{"formula": "orthorhombic Sc3Ni2Zn3", "sg": "Cmcm", "xc": "r2SCAN", "magnetic moment per atom [μB/atom]": 0.0}
{"formula": "V5Te8", "sg": "C2/m", "xc": "r2SCAN", "theoretical density [g/cm³]": 6.42, "formation energy ΔEcp relative to the most competing phases [meV atom⁻¹]": 18, "cohesive energy [eV atom⁻¹]": 3.75, "density of states at the Fermi energy [per eV per atom]": 0.40}
{"formula": "shandite-type Ni3Sn2S2", "sg": "R-3m", "xc": "r2SCAN", "magnetic moment per atom [μB/atom]": 0.0}
{"formula": "johannsenite (CaMnSi2O6)", "case": "(1 1 -1) slab", "xc": "r2SCAN", "surface formation energy [J/m2]": 1.0}
{"formula": "hexagonal LiBaSb", "sg": "P6_3/mmc", "xc": "the RPA on the volume (on r2SCAN's orbitals)", "RPA atomic volume [Å3/atom]": 31.13, "expt.": "volume 31.22 Å³/atom (293 K, diffraction)"}
{"formula": "PtVO4", "sg": "I41md", "xc": "r2SCAN+U", "shear modulus [GPa]": 107, "E [GPa]": 283}
{"formula": "monoclinic LiMn2F7", "sg": "C2/c", "xc": "r2SCAN+U", "remark": "the magnetic order is undecided", "maximum local moment m_max [μB]": 3.29, "Js [T]": 0.82, "energetic preference for ferromagnetism over the lowest-lying alternative ordering [meV per magnetic atom]": 0.0}
{"formula": "B2 MnNi", "xc": "r2SCAN", "magnetic moment per atom [μB/atom]": 2.4}